Computed values

formula & space group & case & theory & remark & result & experimental value \\
\hline
barium calcium tungsten oxide & #87 & - & DFT-PBE & without LO-TO splitting & ω_max(Γ) 788 cm-1 & highest zone-centre phonon 834 cm⁻¹ (powder, Raman) \\
SnSSe & #156 & - & rev-vdW-DF2 & - & calculated minimum direct band gap 0.609 eV & - \\
Ga6P2AsSb3 & #6 & -2.4% biaxial strain parallel to (001) & DFT-PBEsol & - & volume 23.7 Å3/atom & - \\
CoCu & P3m1 & -0.75% biaxial strain in the (0001) plane & optB88-vdW & - & density of electronic states g(E) within roughly 0.2 eV on either side of the Fermi level 0.734 states/eV per atom; electron spin polarization in an energy window around EF -53.38 %; maximum site-projected spin moment 1.554 μ_B; strain energy 1.321 meV per atom; mean in-plane normal stress in the tension-positive convention -2.771 GPa & - \\
HfVO4 & #119 & magnetic ordering: ferromagnetic & DFT-PBEsol & - & maximum site-projected spin moment 0.808 μ_B & - \\
CdF2 & - & sheet & DFT-PBE & - & ionisation energy 8.77 eV & - \\
CaZnO2 & #160 & - & DFT-PBEsol & - & calculated minimum direct band gap 1.599 eV & - \\
SrPbTi2O6 & #25 & - & MACE-MPA-0 (machine-learned potential) & - & compression modulus 80 GPa & - \\